First-principles data

At the optB88-vdW level, HILa$_2$Se$_2$ [Pmm2] (under biaxial strain of -1% in the (100) plane) (remark: doubtful: the gap is so narrow that the bands may be crossed or inverted) shows a calculated band gap of 0.04 eV.

According to DFT (PBE), In3NPAs [P3m1] (-0.75% uniaxial strain along [0001]) has an avg. transverse strain ε$_T$ of 0.210 %.

At the DFT (LDA) level, MoReS$_4$ [Cm] shows a heat of formation of -0.84 eV per atom.

At the DFT (PBEsol) level, a sheet of SnO2 shows a VBM depth below vacuum of 8.40 eV.

According to GW (G₀W₀@PBE), zinc-blende CSn has a calculated E$_g$ (direct) of 1.081 eV.

According to DFT (PBEsol), MoWS4 [P-6m2] (remark: doubtful: it includes the strain energy of another functional's geometry) has a heat of formation of -1.02 eV per atom.

At the PW91 level, AlB2-type TaB2 [P6/mmm] (+3.38% shear strain between [11-20] and [1-100]) shows an electronic DOS in a window of about ±0.2 eV centered on the Fermi energy of 0.344 states/eV per atom, a mean Fermi velocity ⟨v$_F$⟩ of 8.491 10⁵ m/s, a strain energy of 7.386 meV/atom and a shear stress τ of 7.410 GPa.

At the DFT (PBEsol) level, NiO$_4$Rh$_2$ [Fd-3m] (remark: not the ground state) shows a calculated band gap of 0.00 eV.

According to vdW-DF-cx, Al$_2$Mn [Fm-3m] has an electronic DOS in a window of about ±0.2 eV centered on the Fermi energy of 0.823 states/eV per atom, a mean Fermi velocity ⟨v$_F$⟩ of 4.258 10⁵ m/s, a degree of spin polarisation around E$_F$ of -38.15 % and a largest local magnetic moment (spin contribution) of 2.678 μ_B.

At the DFT (PBE) level, wurtzite BSb shows a heat of formation of 0.42 eV per atom.

According to DFT (PBEsol), AuCu2AsS4 [P-42m] has an electronic DOS in a window of about ±0.2 eV centered on the Fermi energy of 0.399 states/eV per atom.

According to PET-OMat-S (machine-learned potential), Si$_4$TiW$_2$Zr [Pmm2] has a lowest ω$_{opt}$(Γ) (< 0 if imaginary) of 43.14 cm-1.

At the DFT (PBEsol) level, As$_2$B$_5$P$_2$Sb [Imm2] shows a heat of formation of -0.04 eV per atom.

According to HSE06@PBE, a sheet of BiSb$_5$Se$_9$ has a calculated band gap of 1.02 eV.

At the DFT (PBE) level, Ba$_3$O$_9$Sn$_2$Zr [P-3m1] (remark: doubtful) shows a hole conductivity effective mass (directional harmonic mean) of 1.095 mₑ.

At the DFT (PBEsol) level, antifluorite Mg2Ge [Fm-3m] shows a length of lattice vector a of 6.359 Å, a mass per unit volume of 3.131 g cm⁻³ and a mean nearest-neighbour (NN) spacing of 2.754 Å. As measured, Mg2Ge (Fm-3m) has a = 6.38 Å (antifluorite, 298 K) and a density of 3.09 g/cm³ (cubic).

According to DFT (LDA), Br$_6$Ge$_2$Hg [P-3m1] has an average electron effective mass of 0.49 mₑ.

At the DFT (PBE) level, Al$_6$CoNi$_5$ [P2/m] (under biaxial strain of -1.6% in the (001) plane) shows a maximum distance from Co to its first-shell neighbors of 2.489 Å and an out-of-plane strain normal to (001) of 2.016 %.

According to DFT (PBEsol), ordered Mg$_{0.125}$Zn$_{0.875}$O [Cm] has a volume of 11.9 Å^3/atom.

According to DFT (LDA), HfN$_8$Si$_5$ [Pm] has an average distance from the Hf site to its 4 nearest neighbors of 1.962 Å.

According to PET-OMAD-S+D3(BJ) (machine-learned potential), As2Te3 [C2/m] (remark: without LO-TO splitting) has a highest phonon wavenumber at q = 0 (without LO–TO splitting) of 193 cm-1. In the lab, it shows a highest zone-centre phonon of 200 cm⁻¹ (alpha, monoclinic, powder, 300 K, Raman spectroscopy).

According to MACE-MPA-0 (machine-learned potential), NaCl-type ClCu has a volume of 17.0 Å^3/atom. When ClCu (P63mc) is measured, the volume is 21.25 Å³/atom (diffraction).

At the DFT (PBE) level, In$_2$Se$_4$Zn [Aem2] (remark: doubtful: it includes the strain energy of another functional's geometry) shows a heat of formation of -0.58 eV per atom.

According to DFT (PBEsol), NaLiAu2 [P4/mmm] (at 2 GPa) has a mass per unit volume of 10.89 g cm⁻³ and an average distance from the Na site to its 12 nearest neighbors of 2.968 Å.

According to DFT (PBE), MoS$_3$SeW [P3m1] (ε_[0001] = -4.5%, uniaxial) has a calculated E$_g$ (direct) of 1.085 eV.

At the revPBE level, C1b MnPtSb shows an electronic DOS in a window of about ±0.2 eV centered on the Fermi energy of 0.310 states/eV per atom, a mean Fermi velocity ⟨v$_F$⟩ of 7.065 10⁵ m/s, a degree of spin polarisation around E$_F$ of 60.55 % and a largest local magnetic moment (spin contribution) of 3.862 μ_B. Experiment gives it an ordered moment of 4.02 μB (half-Heusler, for Mn, spin moment only, XMCD sum rules).

At the r²SCAN+rVV10 level, NW [P6$_3$/mmc] shows an electronic DOS in a window of about ±0.2 eV centered on the Fermi energy of 0.289 states/eV per atom.

At the DFT (PBE) level, RbBSe3 [P21/c] (+1.6% biaxial strain in the (100) plane) shows a calculated band gap of 1.58 eV.

At the PET-OMat-S (machine-learned potential) level, a sheet of NbSeTe shows a lowest ω$_{opt}$(Γ) (< 0 if imaginary) of 59.25 cm-1.

At the DFT (PBEsol) level, 2H-AlCuO$_2$ [P6$_3$/mmc] shows a mass per unit volume of 5.135 g cm⁻³, a mean nearest-neighbour (NN) spacing of 1.865 Å, a length of lattice vector a of 2.850 Å, a lattice parameter c of 11.27 Å and an average distance from the Al site to its 6 nearest neighbors of 1.908 Å. When AlCuO2 (P63/mmc) is measured, a = 2.863, c = 11.314 Å. When AlCuO2 (rhombohedral, R-3m) is measured, the density is 5.104 g/cm³ (X-ray).

According to DFT (PBE), HfZrSi2O8 [I-4m2] (+2% uniaxial strain along [001]) has an avg. transverse strain ε$_T$ of -0.624 %.

At the DFT (r2SCAN) level, MoN [P6$_3$/mmc] (under biaxial strain of +1.5% in the (0001) plane) shows an electronic DOS in a window of about ±0.2 eV centered on the Fermi energy of 0.385 states/eV per atom.